Simulation summary

the CuInO$_{2}$(11$\bar{2}$0) surface (space group P3m1) (7.0 Å film) was studied in PBEsol, where its EA equals 4.66 eV.
Within PBE, the La$_{2}$WO$_{6}$(11$\bar{2}$0) surface (space group R$\bar{3}$) (6.4 Å film) is found to have an EA of 2.54 eV.
the ordered In$_{0.5}$Al$_{0.5}$Sb(11$\bar{2}$0) surface (space group R3m) (9.1 Å film) was studied in PBE, where its EA equals 3.89 eV.
A two-dimensional (2D) nanosheet of BN (under +1.6% of biaxial strain in its plane) was studied in PBE0@PBE, where its EA equals 0.70 eV.
A two-dimensional (2D) nanosheet of PdPtTeSeS$_{2}$ was studied in PBE (remark: doubtful), where its EA equals 3.75 eV.
Within PBE, the tetragonal ZrO$_{2}$(100) surface (5.4 Å film) is found to have an EA of 2.30 eV. In the lab, ZrO2 (phase not stated) shows an electron affinity of 2.4 eV.
the AuGaTe$_{2}$(11$\bar{2}$0) surface (space group R3m) (6.8 Å film) was studied in PBE, where its EA equals 4.55 eV.
A two-dimensional (2D) nanosheet of CaBr$_{2}$ was studied in HSE06, where its EA equals 2.01 eV.
the ordered ZnSe$_{0.5}$Te$_{0.5}$(11$\bar{2}$0) surface (space group P3m1) (8.2 Å film) was studied in HSE06@PBE, where its EA equals 3.10 eV.
Within rVV10, a sheet of WS2 (space group P63/mmc) (2 layers) is found to have an EA of 4.07 eV. In experiments on WS2 (R3m), the electron affinity is 3.62 eV (film, 1 layer, inverse photoemission with UPS).
the In$_{2}$Te$_{2}$S(010) surface (space group Cm) (6.4 Å film) was studied in LDA, where its EA equals 4.29 eV.
the Al$_{2}$CS(11$\bar{2}$0) surface (space group R3m) (3.5 Å film) was studied in PBEsol, where its EA equals 3.10 eV.